DFT results

1. CuGaSTe [I212121], (010) biaxial strain, ε = -1.6%: PET-OMAD-S (machine-learned potential) atomic volume 22.0 Å³ per atom
2. SnSi11 [C222], at 12 GPa: DFT-r2SCAN atomic volume 14.8 Å³ per atom
3. dimercury oxide [Pn-3m]: DFT-r2SCAN atomic volume 23.3 Å³ per atom
4. ordered PdSi0.5Ge0.5 [P21], uniaxial strain ε = -2% along [010]: DFT-PBE atomic volume 15.9 Å³ per atom
5. BiNbO4 [P-4m2]: MACE-MPA-0+D3(BJ) (machine-learned potential) atomic volume 12.2 Å³ per atom; vs observed: BiNbO4 (P-1): volume 13.55 Å³/atom (diffraction)
6. Y2InGaO6 [P-6m2], uniaxial strain ε = +1% along [11-20]: DFT-PBEsol atomic volume 13.2 Å³ per atom
7. TlYS2 [R-3m]: PET-OMat-S (machine-learned potential) atomic volume 26.5 Å³ per atom
8. Cr4Mn19B2C4 [Imm2]: DFT-PBE atomic volume 9.8 Å³ per atom
9. HfSeS [P3m1]: PBE+D3(BJ) atomic volume 23.2 Å³ per atom
10. InAlPAs [P3m1]: DFT-r2SCAN atomic volume 24.3 Å³ per atom
11. K2AgSbCl6 [Fm-3m]: DFT-r2SCAN atomic volume 29.6 Å³ per atom
12. Na2CaOF2 [P4/mmm]: PET-OMat-S+D3(BJ) (machine-learned potential) atomic volume 16.5 Å³ per atom
13. Nb [Im-3m]: MACE-MPA-0 (machine-learned potential) atomic volume 18.2 Å³ per atom; vs observed: volume 18.56 Å³/atom (diffraction)
14. SnPbSeTe [P4/mmm], uniaxial strain ε = +1.5% along [001]: DFT-PBE atomic volume 32.3 Å³ per atom
15. MgZn2O3 [Cmc21], uniaxial strain ε = -1.6% along [010]: DFT-PBE atomic volume 12.3 Å³ per atom
16. LaLuGa2O6 [P4/mmm]: SevenNet-0 (machine-learned potential) atomic volume 11.5 Å³ per atom
17. Ge2Si5C5 [P3m1], at 1 GPa: PET-OMat-S (machine-learned potential) atomic volume 12.6 Å³ per atom
18. Si3C [P-4m2], (001) biaxial strain, ε = +2.4%: SevenNet-0 (machine-learned potential) (remark: doubtful: it relaxed to a cell whose proportions differ from the given one's by over 8%) atomic volume 14.7 Å³ per atom
19. 4H-PbI2 [P63mc]: DFT (LDA) atomic volume 39.1 Å³ per atom; vs observed: volume 41.84 Å³/atom (diffraction)
20. ordered Mg0.25Zn0.75O [P3m1], (0001) biaxial strain, ε = -0.5%: rigid-ion Morse (force field) atomic volume 11.7 Å³ per atom
21. Cr3PbP [P-421m]: DFT-PBEsol (remark: doubtful) atomic volume 15.2 Å³ per atom
22. R8 Ge [R-3], at 2.5 GPa: PET-MAD-S 1.6 (machine-learned potential) atomic volume 20.1 Å³ per atom; vs observed: Ge (Fd-3m) at ambient pressure: volume 22.64 Å³/atom (298 K, diffraction)
23. HfZrGeSnO8 [I-4]: SevenNet-0+D3(BJ) (machine-learned potential) atomic volume 11.1 Å³ per atom
24. Ru2CuAl6 [C2/m], at 2.5 GPa: optB88-vdW atomic volume 14.0 Å³ per atom